[HSE06+D3] CsAgTe [P4/nmm]: atomic volume = 33 Å^3/atom
[r²SCAN+rVV10] Cd4TeS3 [R3m]: atomic volume = 27 Å^3/atom
[r2SCAN meta-GGA] Ho6ScSe8 [Fm-3m]: atomic volume = 24 Å^3/atom
[r2SCAN meta-GGA] Ba2Gd2Co6Si6I [I4/mmm]: atomic volume = 19 Å^3/atom
[r2SCAN meta-GGA] Ni7Pd2 [Immm]: atomic volume = 12 Å^3/atom
[r2SCAN meta-GGA] AcTa2Ru3 [P4/mmm]: atomic volume = 18 Å^3/atom
[r2SCAN meta-GGA] LiBiSe2 [R-3m]: atomic volume = 24 Å^3/atom
[r2SCAN meta-GGA] wurtzite-stannite Cu2ZnSiSe4: atomic volume = 21 Å^3/atom
[HSE06 hybrid DFT] BaZnOS [Cmcm]: atomic volume = 20 Å^3/atom; vs lab value: volume = 19.47 Å³/atom (240 K, diffraction)
[r²SCAN+rVV10] Li13AlSi2Te4 [P-4m2]: atomic volume = 19 Å^3/atom
[HSE06+D3] C12As4N12BrF31 [P1]: atomic volume = 14 Å^3/atom
[r2SCAN meta-GGA] Ta4W2AuTe [Cmcm]: atomic volume = 19 Å^3/atom
[r²SCANh] Li12Ge2S5 [R-3m]: atomic volume = 16 Å^3/atom
[r²SCAN+U] NaTi2Cl6 [C2/m]: atomic volume = 24 Å^3/atom
[r2SCAN meta-GGA] Ga2N [R3m]: atomic volume = 14 Å^3/atom
[r²SCAN+rVV10] Pr5Sb2Te2 [P4/nmm]: atomic volume = 32 Å^3/atom